Calculated properties

Cl$_8$NpU in I$\bar{4}$ | r2SCAN+U | net magnetic moment μ: 0.50 μ_B/atom
CoMnS$_2$ in P$\bar{4}$m2 | DFT-r2SCAN | density: 3.77 g/cm³ | cohesive energy: 4.26 eV/atom
Cs$_2$INa in R$\bar{3}$m | DFT-PBE | average volume per atom: 71.1 Å^3/atom
KMnRhS3 in R-3m | r2SCAN, by a search for non-collinear orders | M$_{tot}$ (noncollinear): 0.00 μB per formula unit
VCl$_2$·2H$_2$O in C2/m | r2SCAN+U+rVV10 | calculated minimum vertical gap between the valence and conduction bands: 3.07 eV
Cd$_3$Mn$_2$O$_5$ in C2/m | r2SCAN+U | average volume per atom: 12.3 Å^3/atom
Sr3Co2O5 in C2/m | r2SCAN+U | density: 4.91 g/cm³
CrGe$_2$LiO$_6$ in C2/c | r2SCAN+U | formation energy from the elements: -2.11 eV/atom
LiAsSe2 in P21/c, start: r²SCAN | G0W0 from r2SCAN | minimum direct G0W0 band gap (r2SCAN starting point): 1.40 eV | minimum direct gap minus fundamental gap from G0W0 on top of r2SCAN: 0.00 eV; vs measured: LiAsSe2 (Cc): band gap = 1.11 eV (powder)
BrFeO$_3$Sr$_2$ in P4/nmm | r2SCAN+U+rVV10 | formation energy from the elements: -2.58 eV/atom
BiPd$_3$ in P4/mmm | DFT-r2SCAN | average volume per atom: 17.3 Å^3/atom
Cl$_9$Cs$_3$Th$_2$ in P6$_3$/mmc | r2SCAN+rVV10 | formation energy from the elements: -2.35 eV/atom